formula & space group & case & functional & remark & result & experiment \\
\hline
Al$_{3}$GaN$_{3}$Sb & #8 & - & PET-MAD-S 1.6 (machine-learned potential) & - & minimum optical phonon frequency ω$_{min}$ at the Γ point (imaginary modes negative) 94.94 cm⁻¹ & - \\
dhcp Cu & - & - & HSE06 & - & atomic volume 12.0 Å³ per atom & Cu (Fm-3m): volume 11.58 Å³/atom (diffraction) \\
MgSeO4 & I-4 & +1.5% biaxial strain in the (001) plane & r2SCAN & - & atomic volume 18.7 Å³ per atom & - \\
Pb$_{3}$SeTe$_{5}$Zn$_{3}$ & #8 & - & optB88-vdW & - & electron effective mass 0.20 m0 & - \\
Ge5Si3 & Cm & -1% biaxial strain in the (010) plane & GFN1-xTB (tight binding) & - & minimum optical phonon frequency ω$_{min}$ at the Γ point (imaginary modes negative) 56.94 cm⁻¹ & - \\
TiZn2Ga & P4/mmm & on the lattice of VZn2Ga & PET-OMat-S (machine-learned potential) & without LO-TO splitting & ω$_{max}$(Γ) 300 cm⁻¹ & - \\
Cs2SCl4Br2 & I4/mmm & - & WC & - & elastic constant C$_{33}$ 18.28 GPa; elastic constant C$_{44}$ 8.74 GPa; Poisson's ratio from the Hill-averaged bulk and shear moduli 0.252; longitudinal wave speed c$_{L}$ in a polycrystal 2.485 km s⁻¹; transverse elastic wave velocity in the polycrystal 1.431 km s⁻¹; Debye temperature from elastic constants 152.2 K & - \\
Cr$_{3}$VW$_{2}$ & #38 & - & PBEsol & - & density of states N(E) averaged over approximately E$_{F}$ ± 0.4 eV 0.569 states/eV per atom; Voigt–Reuss–Hill shear modulus 117.5 GPa; Young's modulus (Voigt–Reuss–Hill average) 309.2 GPa; highest Γ-point phonon frequency of the simulation cell 355.8 cm⁻¹; mixing energy relative to V$_{2}$W and Cr$_{2}$W in the I4/mmm structure -42.82 meV per atom; Poisson's ratio from the Hill-averaged bulk and shear moduli 0.315 & - \\